Calculations on MnSi₂ (space group C2/m) with DFT-r2SCAN yield a volume of 11.8 Å³ per atom.
With r2SCAN+U, we obtain for CoZnO₂ (space group Pmn2₁) a volume of 11.9 Å³ per atom.
With DFT-r2SCAN, we obtain for CdHoLiP₂ (space group P3̄m1) a density of 5.73 g/cm³, an energy above competing phases of 39 meV/atom and a states at Fermi level of 0.07 per eV per atom.
With r2SCAN+rVV10, we obtain for YBiO (space group P4/nmm) a volume of 22.3 Å³ per atom.
With DFT-HSE06, we obtain for cubic BaSi₂ a calculated band gap of 0.36 eV. Measurements on BaSi2 (orthorhombic, BaSi2 type, Pnma) find a band gap of 1.3 eV (300 K, indirect; one of two listed values).
Calculations on AlP (space group P4₂/mnm) with r2SCAN+rVV10 yield a net moment of 0.00 μB per atom.
Calculations on CoLaGe (space group I4₁md) with DFT-r2SCAN yield a net moment of 0.00 μB per atom.
Calculations on CuNi₅SbSe₂ (space group I4̄m2) with derived from a Pourbaix diagram (r2SCAN, with tabulated energies of ions and oxides) yield a largest driving force per Ni atom to decompose in water at pH 14 from −0.2 to 0.2 V of 0.31 eV.
Calculations on BaSe (space group Cmcm) with r2SCAN+rVV10 yield a density of 5.38 g/cm³, an energy above competing phases of 115 meV/atom and a cohesive energy of 4.74 eV/atom. Experiment gives BaSe (Fm-3m) a cohesive energy of 800 kJ/mol (heats of formation). Experiment gives BaSe (cubic, Fm-3m) a density of 5.02 g/cm³ (298 K).
With DFT-PBEsol, we obtain for Ti2VFe3 (space group P63/mmc) a shear modulus of 73 GPa and a Young's modulus of 195 GPa.
Calculations on the (10-1) surface of Y2MgSe4 (space group C2/m) with r2SCAN+rVV10 yield a surface energy of 0.62 J/m².
Calculations on HfMg₂As (space group P3̄m1) with r2SCAN+rVV10 yield a density of 5.46 g/cm³, an energy above competing phases of 308 meV/atom, a cohesive energy of 3.64 eV/atom and a states at Fermi level of 0.42 per eV per atom.
With DFT-r2SCAN, we obtain for TiNiSn (space group P63mc) a density of 7.34 g/cm³, an energy above competing phases of 70 meV/atom and a cohesive energy of 4.71 eV/atom. Measurements on TiNiSn (AgAsMg type, F-43m) find a density of 7.14 g/cm³ (powder, X-ray density).
Calculations on TiAs (space group P63/mmc) (no spin) with DFT-r2SCAN yield an energy of formation of -1.06 eV per atom.
With DFT-r2SCAN, we obtain for Ni₂FeRe (space group Cmcm) a largest atomic moment of 2.56 μB, a magnetisation of 0.00 T, a size of the spin polarisation at Fermi level of 0.00 % and a lead of parallel spins over the best other order of -123 meV per magnetic atom.
Calculations on RuWHf (space group P3m1) with DFT-r2SCAN yield a calculated band gap of 0.00 eV.